First-principles data

Co (space group Fm-3m, cubic); SevenNet-0 (machine-learned potential); K0 123 GPa [experiment: bulk modulus 187 GPa (fcc)]
hexagonal WSi2; PET-OMAD-S (machine-learned potential); K0 215 GPa [experiment: WSi2 (I4/mmm): bulk modulus 222 GPa]
NbV2Si6 (space group C2/m, monoclinic); PET-MAD-S 1.6 (machine-learned potential); K0 167 GPa
CoGe (space group P6_3/mmc, hexagonal); PBEsol; K0 176 GPa
Cd2HgZnTe4 (space group P3m1), P3m1 order with 30% unlike pairs; Stillinger-Weber (force field); K0 46 GPa
TiVSi4 (space group Amm2, orthorhombic); MACE-MPA-0 (machine-learned potential); K0 126 GPa
IrCu2Al3 (space group P4/mmm, tetragonal); PET-OMat-S (machine-learned potential); K0 147 GPa
PtAsCu6 (space group Fm-3m); r2SCAN; K0 162 GPa
fcc Ir (space group Fm-3m, cubic); PBE; K0 348 GPa [experiment: bulk modulus 355 GPa (fcc, 300 K)]
HgZn3S2Se2 (space group Pmm2, orthorhombic); PBEsol; K0 67 GPa
TiPBr (space group P3m1, trigonal); PBE+D3(BJ); K0 36 GPa
Lu2Sc2Si3 (space group P-6m2); PET-OMAD-S (machine-learned potential); K0 67 GPa
CaSrTi2O6 (space group Fm-3m, cubic); SevenNet-0 (machine-learned potential); K0 172 GPa
Ga4AsN3 (space group P-43m, cubic); vdW-DF-cx; K0 119 GPa
ordered InSe0.75S0.25 (space group P3m1, trigonal); PET-MAD-S 1.6+D3(BJ) (machine-learned potential); K0 30 GPa
Cd5PbS6 (space group Cm, monoclinic); PET-OMat-S (machine-learned potential); K0 48 GPa
NaNbO3 (space group R3m, rhombohedral); PBE (remark: doubtful: the cell is unstable against strain in DFT); K0 142 GPa [experiment: NaNbO3 (Pbcm): bulk modulus 157.5 GPa (298 K)]
ordered CaGa0.5In0.5 (space group Amm2, orthorhombic); PET-OMAD-S (machine-learned potential); K0 34 GPa
RbMgBi (space group P4/nmm, tetragonal), with the lattice vectors of KMgBi; PET-OMAD-S (machine-learned potential); K0 26 GPa
Ga2NAs (space group P3m1, trigonal); PBEsol; K0 97 GPa
WSSe (space group P-3m1, trigonal); PBE+D3(BJ); K0 62 GPa
FePd6Ag (space group P4/mmm, tetragonal); PET-OMat-S (machine-learned potential); K0 145 GPa
Ga3NPAs (space group P3m1, trigonal), with the lattice vectors of Al3NPAs; PBEsol; K0 99 GPa
rock-salt LaBi; PBEsol; K0 53 GPa [experiment: bulk modulus 52 GPa (rock salt (B1), powder, high-pressure synchrotron XRD)]